When the point defect Sn_Al in L12 Pt₃Al (1 out of 8) is calculated with HSE12, the density of states within about 0.4 eV of the Fermi level is 0.438 states/eV per atom.
We ran HSE06 on the point defect Ti_Nb in MgNbPd₆ in P4/mmm (1 out of 4) and found that its density of states within about 0.4 eV of the Fermi level is 0.355 states/eV per atom.
When the point defect N_C in TiV₂C₂ in Immm (25% N substitution) is calculated with LDA, the density of states within about 0.4 eV of the Fermi level is 0.426 states/eV per atom.
We ran PBEsol on TaV₅CrGa in Pmm2 and found that its density of states within about 0.4 eV of the Fermi level is 1.046 states/eV per atom, its shear modulus (Hill average) is 81.60 GPa, its Young's modulus (Hill average) is 215.5 GPa, its highest zone-centre vibration of the computed cell is 343.0 cm⁻¹, its energy of mixing from V6CrGa and Ta6CrGa in the Pm-3 structure is 31.67 meV/atom and its Poisson's ratio (Hill average) is 0.320.
We ran r2SCAN on the point defect V_N⁰ in hexagonal nickel nitride (calculated in a cell of 24 atoms) and found that its density of states within about 0.4 eV of the Fermi level is 0.912 states/eV per atom.
We ran r2SCAN on Mg₆LaCu₂ in P4/mmm (remark: doubtful: the k-mesh, or the interpolation on it, may be too coarse) and found that its density of states within about 0.4 eV of the Fermi level is 0.531 states/eV per atom.
When the point defect In_Ge (site 2 of 2) in MnFe₂Ge₃ in Cmmm (1 out of 18) is calculated with r2SCAN+rVV10, the density of states within about 0.4 eV of the Fermi level is 0.519 states/eV per atom, the spin polarisation near the Fermi level is 11.61 %, the net spin moment of the cell is 38.59 μB and the largest spin moment on one atom is 2.768 μB.
When Hf₂Ta₄SiGe₃ in Amm2 is calculated with PBEsol, the density of states within about 0.4 eV of the Fermi level is 0.328 states/eV per atom, the shear modulus (Hill average) is 113.4 GPa, the Young's modulus (Hill average) is 283.5 GPa, the highest zone-centre vibration of the computed cell is 404.3 cm⁻¹, the energy of mixing from HfTa2Si2 and HfTa2Ge2 in the P4/mbm structure is -0.217 meV/atom and the Poisson's ratio (Hill average) is 0.250.
When Mg₄La₂IrCu in Amm2 is calculated with N12, the density of states within about 0.4 eV of the Fermi level is 0.639 states/eV per atom.
We ran HSE06 on the point defect S_Te in Sb₃Te₂Se₂ in C2/m (8.33% S substitution) (remark: doubtful: the cells may differ in a second way, such as a distortion that only some of them made, so their differences needn't come from the stated change) and found that its density of states within about 0.4 eV of the Fermi level is 0.227 states/eV per atom.
When Na substituting for Mg in AlB2-type MgB2 in P6/mmm (1 in 8) is calculated with r2SCAN, the density of states within about 0.4 eV of the Fermi level is 0.217 states/eV per atom.
We ran r2SCAN on TaNbW₂C₃ in R3m and found that its density of states within about 0.4 eV of the Fermi level is 0.431 states/eV per atom.
As measured, Co (cubic close-packed (fcc), nanocrystalline, Fm-3m) has an ordered moment of 1.8 μB (film, 21.6 nm, for Co, 300 K, SQUID magnetometry). We ran HSE06 on face-centered cubic cobalt and found that its density of states within about 0.4 eV of the Fermi level is 0.481 states/eV per atom, its spin polarisation near the Fermi level is -57.54 % and its largest spin moment on one atom is 2.000 μB.
We ran HSE06 on YSi3 in I4/mmm and found that its density of states within about 0.4 eV of the Fermi level is 0.306 states/eV per atom.
When Nb₂VAu₂ in I4/mmm is calculated with AM05, the density of states within about 0.4 eV of the Fermi level is 0.743 states/eV per atom.
We ran HISS on the point defect Ba_Sr in SrIrIn₂ in Cmcm (1 out of 8) and found that its density of states within about 0.4 eV of the Fermi level is 0.385 states/eV per atom.